{"compound": "LaCoAl6", "space_group": "P4/mmm", "method": "HSE03", "mean atomic volume [Å³/atom]": 18.5}
{"compound": "Mg2Zn6S5Se3", "space_group": "P3m1", "method": "PET-OMat-S (machine-learned potential)", "mean atomic volume [Å³/atom]": 22.2}
{"compound": "SrCaPtCuAl4", "space_group": "C2", "system": "C2 order", "method": "DFT (PBEsol)", "mean atomic volume [Å³/atom]": 20.2}
{"compound": "Sb4SSe5", "space_group": "C2/m", "method": "r2SCAN meta-GGA", "mean atomic volume [Å³/atom]": 29.1}
{"compound": "A15 V3Sn", "space_group": "Pm-3n", "system": "-3.6% uniaxial strain along [111]", "method": "HSE06 hybrid DFT", "mean atomic volume [Å³/atom]": 14.7, "experiment": "unstrained V3Sn (Pm-3n): volume = 15.23 Å³/atom (diffraction)"}
{"compound": "TiV2NiSi2", "space_group": "R-3m", "method": "r2SCAN meta-GGA", "mean atomic volume [Å³/atom]": 15.5}
{"compound": "MgMnO2", "space_group": "P21/m", "method": "DFT (PBEsol)", "mean atomic volume [Å³/atom]": 9.9}
{"compound": "Ga3AlAs3Sb", "space_group": "R3m", "method": "DFT (PBEsol)", "mean atomic volume [Å³/atom]": 24.2}